Compound, Symmetry, System, measured, Functional, Remark, Result
FePdTe2, #164, -, -, PBEsol, -, V/N 19 A^3/atom
Ag3Te2(101) slab, #113, 8.3 Å film, -, AM05, -, N(E) within ~0.2 eV of EF 0.577 states/eV per atom
SSe3SnTi, #8, "2D form, 2 layers", -, rVV10, doubtful, work function φ 5.9 eV
V2GaC, R3m, -, -, MACE-MPA-0 (machine-learned potential), without LO-TO splitting, ω_max(Γ) 524 cm⁻¹
AlGa5PSb5, #1, "neutral lithium interstitial, 24-atom cell", -, r2SCAN, -, greatest distance moved by any host atom 0.126 Å
CaCu2O3, Pmmn, "Cr substituting for Ca, 1 in 8", -, r2SCAN, doubtful, substitution energy 1.4 eV
GaRhSr(100) slab, #129, 13.1 Å film, -, PBEsol, doubtful, N(E) within ~0.2 eV of EF 0.630 states/eV per atom
BaO3Zr, #140, -, "BaO3Zr (Pm-3m): band gap = 5.1 eV (powder, UV-vis diffuse reflectance)", HSE06, doubtful, computed largest gap near EF 4.712 eV; computed energy gap between occupied and unoccupied states 4.712 eV
Ta3B2, P4/mbm, "(101) surface, 8.7 Å film", -, HSE12s, doubtful: it includes the strain energy of another functional's geometry, surface energy 4.0 J/m^2
Pt2SrZr2, #139, "neutral platinum self-interstitial, 25-atom cell, from the pure elements", -, HSE06, doubtful: it includes the strain energy of another functional's geometry, formation energy E_f -0.8 eV
La3N6Ta2, -, "(101) surface slab, about 12 Å thick, with Sb for the outermost Ta", -, PBEsol, -, work function φ 3.7 eV
Cu2ScZn10, #2, "neutral boron interstitial, 26-atom cell, from the pure elements", -, r2SCAN, -, formation energy E_f 1.6 eV
Al2Cu2Ni, #166, "substitutional cobalt impurity at the nickel site, 1 in 7", -, r²SCAN+rVV10, doubtful: it includes the strain energy of another functional's geometry, substitution energy 0.1 eV
AgBC4N4, P-43m, -, -, MVS, doubtful, directional harmonic mean hole mass ⟨1/mh*⟩⁻¹ 5.416 m_0
HfSn3S7Se, Cm, "Sb substituting for S (site 5 of 7), 1 in 14", -, LDA, doubtful: it includes the strain energy of another functional's geometry, substitution energy 1.6 eV
Zr3Ir2NiZnAl2, Cm, "Hf substituting for Zr (site 1 of 2), 1 in 9", -, r2SCAN, -, "lattice parameter a 7.156 Å; b-axis lattice constant 12.25 Å; cell length c 3.423 Å; doped-site bond distance d_avg, averaged over the 11 nearest neighbours 2.908 Å; change in average atomic volume -0.223 %"
ullmannite NiSSb, -, -, volume = 16.95 Å³/atom (diffraction), PET-OMat-S (machine-learned potential), -, V/N 18 A^3/atom
Ir4Ni, R-3m, "(10-11) surface, 7.0 Å film", -, r2SCAN, -, mean nearest-neighbour distance 2.537 Å; film thickness (nucleus to nucleus) 6.032 Å; shortest interatomic distance d_min 2.499 Å
BiBrSe, -, "substitutional antimony impurity at the selenium site in a sheet, 1 in 12", -, HISS, doubtful, EA 6.1 eV
Ni5Ru(010) slab, #59, 11.2 Å film, -, r²SCAN+rVV10, -, computed bandgap 0.0 eV
ordered Hg0.4Zn0.6Te, #8, -, -, Stillinger-Weber (force field), -, lowest ω_opt(Γ) (< 0 if imaginary) 41.76 cm⁻¹
Ag4Au5In6, #8, "substitutional germanium impurity at the indium site (site 1 of 6), 1 in 18", -, HSE06, -, substitution energy 0.6 eV
1T-NbS2, #164, "substitutional selenium impurity at the sulfur site, 12.5% Se", -, r²SCAN+D3(BJ), -, N(E) within ~0.4 eV of EF 0.518 states/eV per atom
InN8Sc4Y3, #8, "neutral scandium-site vacancy (site 1 of 4), 32-atom cell, from the pure elements", -, PBEsol, doubtful, formation energy E_f 9.3 eV
GeScSe(100) slab, #129, 5.5 Å film, -, r²SCAN+rVV10, doubtful, N(E) within ~0.2 eV of EF 0.376 states/eV per atom
Pd5Sn(100) slab, #12, 4.1 Å film, -, PBEsol, -, N(E) within ~0.2 eV of EF 1.274 states/eV per atom
CrGa2Sb2(010) slab, #72, 5.8 Å film, -, TASK, -, net magnetization 0.6 Bohr magnetons per atom
FePt2(10-10) slab, #194, 14.9 Å film, -, PBEsol, -, work function φ 4.7 eV
CaO2V, #12, "substitutional niobium impurity at the vanadium site, 1 in 8", -, PBEsol, -, "lattice parameter a 5.406 Å; b-axis lattice constant 3.207 Å; cell length c 5.435 Å; doped-site bond distance d_avg, averaged over the 6 nearest neighbours 2.224 Å; change in average atomic volume 0.510 %"
Mg4Pd5Au, P4/mmm, "(101) surface, 12.6 Å film", -, PBEsol, -, N(E) within ~0.2 eV of EF 0.315 states/eV per atom
AsAuO4, #82, -, -, r²SCAN+D3(BJ), -, directional harmonic mean hole mass ⟨1/mh*⟩⁻¹ 3.607 m_0
RuAsSe, P21/c, "(010) surface, 9.1 Å film", -, HISS, -, EA 4.4 eV